First-principles data

Task: estimate the DFT-PBEsol result for PtNi3Ge2Si2 (Pm).
Answer: near-Fermi-level density of states (DOS, window half-width ≈ 0.2 eV) 0.336 states/eV per atom

Task: estimate the DFT-PBE result for ZrNbN2 (P4/mmm) (+1.5% strain along [100], no Poisson relaxation).
Answer: near-Fermi-level density of states (DOS, window half-width ≈ 0.2 eV) 0.473 states/eV per atom, ΔE vs. the undeformed cell 3.409 meV per atom and σ (uniaxial, tension positive) 6.515 GPa

Task: estimate the DFT (LDA) result for Pt4Zn3Sn3 (P2/m).
Answer: near-Fermi-level density of states (DOS, window half-width ≈ 0.2 eV) 0.287 states/eV per atom

Task: estimate the DFT-PBEsol result for PrPt4In (F-43m) ((001)-plane biaxial strain: +0.5%).
Answer: near-Fermi-level density of states (DOS, window half-width ≈ 0.2 eV) 1.724 states/eV per atom, spin polarization near EF 71.76 %, maximum local spin moment 1.831 Bohr magnetons, ΔE vs. the undeformed cell 0.630 meV per atom and mean in-plane stress σ∥ (positive = tensile) 1.126 GPa

Task: estimate the SCAN result for fcc Sn.
Answer: near-Fermi-level density of states (DOS, window half-width ≈ 0.2 eV) 0.489 states/eV per atom, ⟨vF⟩ 16.01 10⁵ m/s, elastic stiffness c11 43.64 GPa, elastic stiffness c12 54.32 GPa and elastic stiffness c44 10.98 GPa

Q: What does DFT (LDA) give for η-AuSn4 (Ccce)?
A: The near-Fermi-level density of states (DOS, window half-width ≈ 0.2 eV) is 0.445 states/eV per atom.

Task: estimate the DFT-PBE result for CsYAg8 (C2/m) (fixed CsYZn8 cell).
Answer: near-Fermi-level density of states (DOS, window half-width ≈ 0.2 eV) 0.414 states/eV per atom

Task: estimate the DFT-PBEsol result for a 2D form of Sr2CoO2I2.
Answer: near-Fermi-level density of states (DOS, window half-width ≈ 0.2 eV) 0.799 states/eV per atom, spin polarization near EF -89.73 % and maximum local spin moment 2.010 Bohr magnetons

In the lab, ScRu (Pm-3m) at ambient pressure shows a melting point of 2033 K (thermal analysis and Pirani-Alterthum method).
Q: What does DFT-PBEsol give for B2 ScRu (2 GPa)?
A: The near-Fermi-level density of states (DOS, window half-width ≈ 0.2 eV) is 0.913 states/eV per atom, the ⟨vF⟩ is 5.208 10⁵ m/s and the melting point is 1969 K.

Task: estimate the DFT-PBE result for MoRu (R-3m).
Answer: near-Fermi-level density of states (DOS, window half-width ≈ 0.2 eV) 1.009 states/eV per atom and ⟨vF⟩ 5.732 10⁵ m/s

Measurements on W (Im-3m) find a shear modulus of 151.4 GPa (single crystal), a Young's modulus of 410 GPa (bcc), a C11 of 501 GPa (bcc) and a C12 of 198 GPa (bcc, single crystal, 298 K).
Task: estimate the DFT-PBE result for W.
Answer: near-Fermi-level density of states (DOS, window half-width ≈ 0.2 eV) 0.452 states/eV per atom, ⟨vF⟩ 8.114 10⁵ m/s, Hill-averaged shear modulus GH 147.4 GPa, Hill Young's modulus EH 380.6 GPa, elastic stiffness c11 512.8 GPa and elastic stiffness c12 199.7 GPa

Task: estimate the DFT-PBEsol result for RuPt2Ni (P4/mmm) (under uniaxial strain of -3.6% in the [110] direction).
Answer: near-Fermi-level density of states (DOS, window half-width ≈ 0.2 eV) 1.468 states/eV per atom, ΔE vs. the undeformed cell 26.85 meV per atom and σ (uniaxial, tension positive) -18.45 GPa

Q: What does DFT-PBEsol give for LiMg2 (P-62m)?
A: The near-Fermi-level density of states (DOS, window half-width ≈ 0.2 eV) is 0.418 states/eV per atom and the relative energy vs. the P-3m1 polymorph is -12.99 meV per atom.

Q: What does DFT-PBEsol give for Mn6AgZnN2 (P4/mmm) (+2.4% strain along [100], no Poisson relaxation)?
A: The near-Fermi-level density of states (DOS, window half-width ≈ 0.2 eV) is 0.869 states/eV per atom, the spin polarization near EF is -6.05 %, the maximum local spin moment is 3.196 Bohr magnetons, the ΔE vs. the undeformed cell is 5.987 meV per atom and the σ (uniaxial, tension positive) is 6.972 GPa.

Q: What does DFT-PBEsol give for MoAs (P63/mmc) (fixed CrAs cell)?
A: The near-Fermi-level density of states (DOS, window half-width ≈ 0.2 eV) is 1.142 states/eV per atom and the ⟨vF⟩ is 3.212 10⁵ m/s.

Task: estimate the r2SCAN+rVV10 result for GeGa2Te4 (R-3m) (+1.6% biaxial strain in the (0001) plane).
Answer: near-Fermi-level density of states (DOS, window half-width ≈ 0.2 eV) 0.372 states/eV per atom

Task: estimate the rSCAN result for NiRu (P4/mmm).
Answer: near-Fermi-level density of states (DOS, window half-width ≈ 0.2 eV) 1.230 states/eV per atom and ⟨vF⟩ 4.099 10⁵ m/s

Task: estimate the DFT-PBE result for CuNiAl3 (P3m1) (fixed PtNiAl3 cell).
Answer: near-Fermi-level density of states (DOS, window half-width ≈ 0.2 eV) 0.209 states/eV per atom, unscreened plasma energy averaged over polarisation directions 5.562 eV, intraband plasma frequency ωp (E ∥ ab) 5.898 eV, free-carrier plasma energy in the c direction 4.821 eV, mean ρ0 × λ over crystal directions 14.85 10⁻¹⁶ Ω m² and basal-plane ρλ 13.34 10⁻¹⁶ Ω m²

Task: estimate the DFT-PBEsol result for GaAlNAs (P3m1) (on the lattice of GaAlNP).
Answer: near-Fermi-level density of states (DOS, window half-width ≈ 0.2 eV) 0.136 states/eV per atom

Task: estimate the DFT-PBE result for eta2-AlCu (C2/m).
Answer: near-Fermi-level density of states (DOS, window half-width ≈ 0.2 eV) 0.216 states/eV per atom

Task: estimate the GFN1-xTB (tight binding) result for NiTi2S2Se2 (Cm) (under uniaxial strain of -1% in the [100] direction) (remark: doubtful: it relaxed to a cell whose proportions differ from the given one's by over 8%).
Answer: near-Fermi-level density of states (DOS, window half-width ≈ 0.2 eV) 1.755 states/eV per atom, ΔE vs. the undeformed cell 0.155 meV per atom and σ (uniaxial, tension positive) -0.569 GPa

Q: What does DFT (LDA) give for In3NAs2 (P3m1)?
A: The near-Fermi-level density of states (DOS, window half-width ≈ 0.2 eV) is 0.129 states/eV per atom.

Q: What does DFT (LDA) give for BiSc2InN4 (P4/mmm) (+2% (001) biaxial strain, out-of-plane dimension fixed)?
A: The near-Fermi-level density of states (DOS, window half-width ≈ 0.2 eV) is 0.117 states/eV per atom.

Q: What does DFT (LDA) give for CuZnPI (Pmm2) (at 1 GPa)?
A: The near-Fermi-level density of states (DOS, window half-width ≈ 0.2 eV) is 0.369 states/eV per atom and the ⟨vF⟩ is 4.535 10⁵ m/s.